Simulation summary

* tetragonal Ruddlesden–Popper La4Ni3O10: PET-OMat-S (machine-learned potential) cell volume per atom 12 Å^3/atom [experiment: La4Ni3O10 (Cmce): volume 12.16 Å³/atom (diffraction)]
* Fe2Co (space group No. 155), -2.25% (0001) biaxial strain, out-of-plane dimension fixed: SCAN DOS within ~0.2 eV of EF 1.255 states/eV per atom
* double perovskite Cs2NaYCl6: DFT (LDA) conduction-band effective mass 1.49 mₑ
* SiGeO4 (space group I41md): PET-MAD-S 1.6 (machine-learned potential) cell volume per atom 9 Å^3/atom
* NiFe (space group No. 166), under biaxial strain of +0.8% in the (0001) plane: DFT (PBE) net magnetization 1.6 μB/atom [experiment: unstrained Fe0.5Ni0.5 (alloy, Fm-3m): saturation moment per atom 1.65 μB (magnetisation)]
* Al3As2Sb (space group I-4m2): PET-OMAD-S (machine-learned potential) cell volume per atom 25 Å^3/atom
* Li2HCl (space group R-3m), +3% uniaxial strain along [1-100], other dimensions held: rev-vdW-DF2 total energy per atom referenced to zero strain 2.261 meV/atom, σ_uniaxial (tensile > 0) 1.776 GPa
* MnFe3Pd4 (space group I4/mmm): WC DOS within ~0.2 eV of EF 0.893 states/eV per atom, degree of spin polarisation around EF -68.68 %, maximum local spin moment 3.772 Bohr magnetons
* HfWO4 (space group No. 119): DFT (LDA) cell volume per atom 12 Å^3/atom
* SiO2 (space group No. 141): SCAN calculated band-gap energy 6.9 eV [experiment: SiO2 (phase not stated): band gap 9.0 eV (300 K)]
* VSnSe4 (space group P-3m1), on the lattice of VSnS4: PBE+D3(BJ) calculated band-gap energy 0.0 eV
* Mg3Zn2S5 (space group No. 71), uniaxial strain ε = -3% along [010]: DFT (PBE) cell volume per atom 17 Å^3/atom
* B3NP2 (space group No. 44), under biaxial strain of +1% in the (100) plane: DFT (PBE) conduction-band effective mass 0.38 mₑ
* Sn2AsBr (space group No. 38), uniaxial strain ε = +1.5% along [100]: DFT (LDA) cell volume per atom 26 Å^3/atom
* SnF4 (space group No. 139), P = 2 GPa: PBE+D3(BJ) conduction-band effective mass 0.58 mₑ
* Co3O4 (space group Fd-3m), -2.25% biaxial strain in the (111) plane: PBE+U (remark: not the ground state) net magnetization 0.9 μB/atom